formula; symmetry; case; theory; result; expt.
FeSO₄ (ferrous sulfate); P4₂/mmc; -; r2SCAN+U; mean atomic volume 20.1 Å³ per atom; FeSO4 (Pnma): volume = 11.81 Å³/atom (293 K, diffraction)
marcasite LiO2; Pnnm; -; r2SCANh; calculated bandgap energy 1.79 eV; -
barium chromium ruthenium hydride BaCrRuH₆; P4₂/mmc; -; DFT-r2SCAN; mean atomic volume 13.5 Å³ per atom; -
CaP₂N₄; Ama2; -; DFT-HSE06; calculated bandgap energy 5.88 eV; -
thallium chromium chloride TlCrCl₃; Cc; -; r2SCAN+U; E_f -1.29 eV atom⁻¹; -
dysprosium cobalt boride DyCo₃B₂; P6/mmm; -; DFT-PBE; bulk elastic modulus 210 GPa; -
copper iron chloride CuFeCl₆; P-1; -; r2SCAN+U+rVV10; "D_calc 3.13 g cm⁻³; energy relative to the most stable decomposition products 103 meV atom⁻¹; density of states at the Fermi level 0.39 per eV per atom"; -
RbAs₃O₄Cl₂; P1; -; r2SCANh; mean atomic volume 22.3 Å³ per atom; -
B2 thallium bromide; -; -; r2SCAN+rVV10; mean atomic volume 30.7 Å³ per atom; volume = 31.52 Å³/atom (diffraction)
Ga₅As₃Te₃; Cm; -; DFT-PBE; "D_calc 5.28 g cm⁻³; energy relative to the most stable decomposition products 18 meV atom⁻¹; cohesive energy 2.98 eV atom⁻¹"; -
Gd₂MgSeS₃; R-3m; -; DFT-r2SCAN; E_f -2.08 eV atom⁻¹; -
Ho-Ni-Al compound Ho₂NiAl₃; R-3m; -; DFT-r2SCAN; "D_calc 7.06 g cm⁻³; energy relative to the most stable decomposition products 50 meV atom⁻¹; density of states at the Fermi level 0.56 per eV per atom"; -
rubidium gold arsenide RbAu₂As; I4₁/amd; -; r2SCAN+rVV10; E_f -0.29 eV atom⁻¹; -
spinel mercury chromite; -; -; DFT-r2SCAN; mean atomic volume 11.7 Å³ per atom; volume = 11.53 Å³/atom (293 K, diffraction)
copper beryllium aluminum selenide CuBe₂AlSe₄; Pc; -; DD-r2SCANH with spin-orbit coupling; smallest vertical gap relative to the band gap Eg, both from DD-r2SCANH 0.00 eV; -
magnesium tantalum cobalt antimonide MgTa₂Co₃Sb₃; P3m1; -; DFT-PBE; E_f -0.31 eV atom⁻¹; -
MnTi2Br8; C2/m; -; r2SCAN+U+rVV10; calculated bandgap energy 1.81 eV; -
cesium radium uranium oxide Cs₄RaU₃O₁₂; Im-3; -; DFT-r2SCAN; E_f -2.96 eV atom⁻¹; -
sodium copper vanadium selenide NaCu₂VSe₄; P1; -; r2SCAN+rVV10; "D_calc 4.64 g cm⁻³; energy relative to the most stable decomposition products 24 meV atom⁻¹; cohesive energy 3.84 eV atom⁻¹"; -
Mg₂Cd₂SeS₃; P-4m2; -; DD-r2SCANH with spin-orbit coupling; calculated bandgap energy 3.29 eV; -
sodium zinc indium selenide NaZn₂InSe₄; R-3m; -; r2SCAN+rVV10; magnetic moment 0.00 Bohr magnetons per atom; -
NbBe4Al; Cmmm; no spin; DFT-r2SCAN; "D_calc 4.00 g cm⁻³; cohesive energy 4.36 eV atom⁻¹; density of states at the Fermi level 0.28 per eV per atom"; -
PtBrCl; P21; -; HSE06+D3; magnetic moment 0.00 Bohr magnetons per atom; -
Ti-Mo-Al compound Ti₃MoAl₂; P-3m1; -; DFT-PBE; mean atomic volume 16.1 Å³ per atom; -
Rh-Mn-Ga compound Rh₂MnGa; Fm-3m; -; DFT-r2SCAN; "D_calc 10.04 g cm⁻³; density of states at the Fermi level 0.48 per eV per atom"; -
Ta-Pt-Zn compound TaPt₂Zn; I4/mmm; -; DFT-r2SCAN; mean atomic volume 15.3 Å³ per atom; -
V₃WMn₈Al₂Si₂; P4/mmm; -; DFT-r2SCAN; "maximum local moment m_max 3.30 μ_B; magnetisation μ0M 1.01 T; absolute value of the spin polarization at EF 55 %"; -
SrHBr; P4/nmm; -; HSE06+D3; E_f -1.63 eV atom⁻¹; -
TaSbO₄F₂; I2₁2₁2₁; -; DFT-r2SCAN; E_f -2.46 eV atom⁻¹; -
CsCuBr₃ (cesium copper tribromide); C222₁; -; r2SCAN+rVV10; E_f -1.11 eV atom⁻¹; -
K-Pd-Pb compound KPd₂Pb₂; I4/mmm; -; DFT-r2SCAN; "D_calc 8.18 g cm⁻³; energy relative to the most stable decomposition products 45 meV atom⁻¹; cohesive energy 3.23 eV atom⁻¹; density of states at the Fermi level 0.31 per eV per atom"; -
HoHg2; P6/mmm; -; DFT-PBE; bulk elastic modulus 66 GPa; -